DFT results

crystal	space group	theory	result	experiment
CeY$_{5}$TaN$_{8}$	Immm, orthorhombic	r2SCAN meta-GGA	calculated minimum direct band gap 0.81 eV	-
Sr$_{2}$SnO$_{4}$ (strontium orthostannate)	Cmce, orthorhombic	HSE06 hybrid DFT	calculated minimum direct band gap 4.72 eV; calculated fundamental gap including spin–orbit effects 4.61 eV	optical gap 4.6 eV (roughly, at an unstated temperature, by optical absorption)
Ta$_{4}$Si$_{3}$N$_{8}$	P6$_{3}$/mmc, hexagonal	r2SCAN meta-GGA	calculated minimum direct band gap 0.62 eV	-
Mg$_{4}$Zn$_{3}$O$_{7}$	Cmmm, orthorhombic	r2SCAN meta-GGA	calculated minimum direct band gap 3.85 eV	-
LaSiTe$_{3}$	R$\bar{3}$, rhombohedral	r2SCAN meta-GGA	calculated minimum direct band gap 1.51 eV	-
Bi2NiO4	P4/ncc	HSE06 hybrid DFT	calculated minimum direct band gap 2.47 eV; calculated fundamental gap including spin–orbit effects 2.20 eV	-
ZnNi$_{3}$O$_{4}$	I4/mmm, tetragonal	HSE06 hybrid DFT	calculated minimum direct band gap 3.84 eV; ρ 6.85 g/cm^3; E$_{hull}$ (compound itself excluded from the hull) 36 meV atom⁻¹	-
Li$_{18}$Cd$_{11}$Sn$_{9}$SbHS$_{39}$	P1, triclinic	HSE06 hybrid DFT	calculated minimum direct band gap 2.66 eV; calculated fundamental gap including spin–orbit effects 2.66 eV	-
Al$_{2}$S$_{3}$ (aluminum sulfide)	R$\bar{3}$c, rhombohedral	HSE06+D3	calculated minimum direct band gap 3.76 eV; ρ 3.01 g/cm^3; E$_{hull}$ (compound itself excluded from the hull) 7 meV atom⁻¹	density 2.36 g/cm³ (γ); Al2S3 (α, P61): band gap 4.1 eV (300 K)
SrTa2O6	Pnma	HSE06 hybrid DFT	calculated minimum direct band gap 4.82 eV; ρ 7.63 g/cm^3; E$_{hull}$ (compound itself excluded from the hull) -28 meV atom⁻¹	band gap 4.4 eV (orthorhombic)
Th$_{2}$N$_{2}$Te	I4/mmm, tetragonal	HSEsol	calculated minimum direct band gap 2.30 eV; calculated fundamental gap including spin–orbit effects 1.95 eV; ρ 9.63 g/cm^3; E$_{hull}$ (compound itself excluded from the hull) -365 meV atom⁻¹	density 9.44 g/cm³ ((Na0.25Bi0.75)2O2Cl type, X-ray density)
CsGaSe$_{2}$-mC64	-	HSE06 hybrid DFT	calculated minimum direct band gap 2.86 eV; calculated fundamental gap including spin–orbit effects 2.77 eV; ρ 4.57 g/cm^3; E$_{hull}$ (compound itself excluded from the hull) -46 meV atom⁻¹	-